Calculated properties

W-Cr-Al compound WCrAl10 (#149), Ga_Al (site 2 of 5), 1 in 30 by PET-OMAD-S (machine-learned potential) -> substitution energy 0.40 eV
ordered In0.5Al0.25Ga0.25S0.5Te0.5 (#5) by DFT-PBE -> mean distance from Ga to its 2 nearest neighbours 2.348 Å, mean distance from Al to its 2 nearest neighbours 2.588 Å
ordered W0.5Mo0.5 (#65), (100) facet, 4.7 Å film by DFT-PBEsol -> work function 4.21 eV
MoFeGa2Ge2 (P-4m2) by LDA (VWN) -> net moment 0.36 μB/atom
PdPtGeSi (#6) by PET-MAD-S 1.6 (machine-learned potential) -> energy of formation -0.53 eV/atom
copper indium telluride (CuInTe2) (#115), two-dimensional crystal, 5 layers by optB88-vdW+U -> theoretical band gap 0.18 eV; vs measured: bulk CuInTe2 (I-42d): band gap 1.06 eV
2H-Au, (10-10) facet, 10.1 Å film by DFT (r2SCAN) (remark: doubtful: it includes the strain energy of another functional's geometry) -> surface energy 0.81 J/m2; vs measured: Au (fcc, Fm-3m): mean surface energy 1.4 J/m² (solid surface tension)
Sb4S4BrI3 (Pm) by PBE0 -> theoretical widest gap near the Fermi level 2.808 eV, theoretical gap between filled and empty levels 2.808 eV